Formula	Symmetry	System	Method	Remark	Result	measured
CdPtVLi	F-43m	-	DFT-PBEsol	doubtful: the gap is so narrow that the bands may be inverted	me* 0.40 m0	-
Pd6NiSn	P4/mmm	on the lattice of Pd6NiGa	DFT-r2SCAN	-	near-Fermi-level density of states (DOS, window half-width ≈ 0.2 eV) 1.142 states/eV per atom	-
GaAu6	R-3	-	DFT-PBEsol	-	heat of formation -0.04 eV atom⁻¹	-
chalcopyrite silver gallium disulfide	-	under biaxial strain of -1.6% in the (110) plane	DFT-HSE06	-	me* 0.19 m0	-
Ag3K3SbAs	R3m	under 6 GPa	DFT-PBEsol	-	onset energy of strong light absorption (abs. coeff. 10/μm) 1.465 eV; reflectance (589 nm) 49.71 %; n at 589 nm 4.044; k at 589 nm 2.593; n at 193 nm 1.193; k at 193 nm 1.217	-
BiCrTe2	R-3m	-	r²SCAN+rVV10	-	near-Fermi-level density of states (DOS, window half-width ≈ 0.4 eV) 0.301 states/eV per atom; maximum spin magnetic moment on a single atom 3.180 μB	-
epsilon1-tricopper germanide	Pmmn	+0.8% uniaxial deformation along [010]	DFT-r2SCAN	-	maximum distance from Ge to its first-shell neighbors 2.668 Å; ⟨ε⊥⟩ -0.298 %	-
WAgLiO4	I-4	-	DFT-HSE06	-	theoretical E_gap 4.22 eV	-
Fe2Rh3Pt2Ni	Pmm2	-	MACE-MPA-0 (machine-learned potential)	-	G_VRH 94.56 GPa; Hill-averaged Young's modulus 247.4 GPa; ν_VRH 0.308; aggregate compressional wave velocity VP 5.112 km/s; S-wave velocity of the polycrystalline material 2.691 km/s; Debye temperature from elastic wave velocities 373.3 K	-
ordered AlP0.2As0.8	R-3m	-	MVS	-	near-Fermi-level density of states (DOS, window half-width ≈ 0.2 eV) 0.257 states/eV per atom	-
elemental nitrogen	Immm	under 3 GPa	DFT (LDA)	doubtful: it relaxed to a cell whose proportions differ from the given one's by over 8%	atomic volume 13.2 Å³/atom	-
Ba2KO6I	R-3	-	DFT-PBEsol	-	heat of formation -1.92 eV atom⁻¹	-
Ni3IrTi4	R-3m	under biaxial strain of -1.6% in the (0001) plane	r²SCAN+rVV10	-	near-Fermi-level density of states (DOS, window half-width ≈ 0.2 eV) 1.086 states/eV per atom; strain energy 5.452 meV/atom; average in-plane normal stress (+ tensile, − compressive) -4.138 GPa	-
NbLu2KO6	P21/c	-	MACE-MPA-0 (machine-learned potential)	-	lowest optical phonon frequency at Γ (imaginary shown as negative) -40.27 cm⁻¹	-
IrFe4Ti	F-43m	-	MACE-MPA-0 (machine-learned potential)	-	heat of formation -0.21 eV atom⁻¹	-
Rb2KAg3Bi2	R-3m	-	SOGGA	-	theoretical E_gap 1.00 eV	-
Sn3Rh5	Cmmm	-	HLE17	-	near-Fermi-level density of states (DOS, window half-width ≈ 0.2 eV) 0.667 states/eV per atom	-
VHf6Sb2	P-62m	under 6 GPa	BEEF-vdW	-	atomic volume 20.3 Å³/atom	-
ZrSrSbPO8	Cm	-	DD-RSH-CAM	-	theoretical lowest direct band-gap energy E_dir 7.113 eV	-
TaZrSTe3	P3m1	under biaxial strain of -1.5% in the (0001) plane	r²SCAN+D3(BJ)	-	near-Fermi-level density of states (DOS, window half-width ≈ 0.2 eV) 0.601 states/eV per atom; average in-plane normal stress (+ tensile, − compressive) -1.598 GPa	-
lithium superoxide	P42/mnm	-	v2-sregTM	-	theoretical E_gap 0.00 eV	-
4Hb-tantalum(IV) selenide	P63/mmc	-	r²SCAN+D3(BJ)	-	atomic volume 21.9 Å³/atom	volume 21.75 Å³/atom (diffraction)
Ti5SnGa2O2	Amm2	-	DFT-HSE06	-	near-Fermi-level density of states (DOS, window half-width ≈ 0.2 eV) 0.328 states/eV per atom	-
caesium lead bromide	I4/mcm	-	DFT-PBEsol	-	E − E(Pm-3m) -13.16 meV/atom	-
AuNi2Hf2	P4/mbm	under biaxial strain of -2% in the (100) plane	DFT-r2SCAN	-	near-Fermi-level density of states (DOS, window half-width ≈ 0.2 eV) 0.476 states/eV per atom; average in-plane normal stress (+ tensile, − compressive) -6.216 GPa	-
PdTiGe	F-43m	-	DFT (LDA)	doubtful: it includes the strain energy of another functional's geometry	heat of formation -0.68 eV atom⁻¹	-
MnK3Cl5	I4/mcm	NM calculation	DFT (LDA)	doubtful: it includes the strain energy of another functional's geometry	energy referenced to the solution from a ferromagnetic initial guess 2697 meV per Mn atom	-
2H-niobium(IV) telluride	P63/mmc	-	PBEsol+DMFT	-	maximum PM-phase persistent d-shell moment 0.330 μB; highest instantaneous on-site magnetic moment of the d electrons 1.763 μB; mass enhancement m*/m 1.220	-
K4Au2PBi	Amm2	+1% uniaxial strain along [100]	DFT-HSE06	-	me* 0.38 m0	-
TlBiAg2Se4	C2/m	-	PBEsol+D3(BJ)	-	near-Fermi-level density of states (DOS, window half-width ≈ 0.2 eV) 0.399 states/eV per atom	-
NaP3O4Br2	Amm2	-	DFT-HSE06	-	theoretical lowest direct band-gap energy E_dir 2.110 eV; hole effective mass mh* harmonically averaged over directions 0.699 m0	-
Pd4In3Sn3	P2/c	-	DFT-r2SCAN	-	atomic volume 20.5 Å³/atom	-